Computed values

compound; symmetry; system; functional; calculated band gap [eV]; expt.
Ga3P2N; Cmc2_1; +2.4% uniaxial strain along [001], other dimensions held; HSE06@PBE; 2.32; -
Mg4Hf2SiGeN8; P1; -; GLLB-SC; 4.92; -
nitratine (NaNO3); R-3c; +1% uniaxial strain along [11-20]; DFT-r2SCAN; 3.56; -
LiBr; -; 2D form; DFT-HSE06; 6.48; -
MoFeCo2P2; P-62m; +3% uniaxial strain along [0001]; DFT (LDA); 0.00; -
ordered PbSe0.5Te0.5; P3m1; -; DFT-PBEsol; 0.84; PbSe0.5Te0.5 (alloy, Fm-3m): band gap = 0.3 eV (300 K, optical gap)
K2TaNbO6; Pm; -0.75% biaxial strain in the (001) plane; HSE06@PBE; 3.76; unstrained KTa0.5Nb0.5O3 (alloy): band gap = 3.6 eV
ordered Hg0.5Cd0.5Te; R3m; -; DFT-r2SCAN; 0.15; -
Na3AgO; Pm-3m; -; DFT-r2SCAN; 0.60; -
GaGe2SbSe5; P3m1; -; DFT-HSE06; 0.26; -
Ga2PSb; P-4m2; +1% biaxial strain in the (001) plane; PBE0; 1.56; -
AgCuS; Cmcm; at 10 GPa; DFT-PBEsol; 0.00; AgCuS (room-temperature orthorhombic (beta), Cmc21) at ambient pressure: band gap = 1.25 eV (powder, 300 K, diffuse reflectance)
Ni3Al; Fm-3m; at 12 GPa; WC; 0.00; Ni3Al (Cu3Au type, Pm-3m) at ambient pressure: band gap = 0 eV (a metal, no gap)
La3AgSiS7; P6_3; -; DFT-PBE; 1.97; -
Zn3As2; Pn-3m; at 4 GPa; DFT-PBEsol; 0.00; Zn3As2 (α) at ambient pressure: band gap = 0.93 eV (298 K)
wurtzite ZnO; -; -; LDA (VWN); 0.67; band gap = 3.3 eV (hexagonal)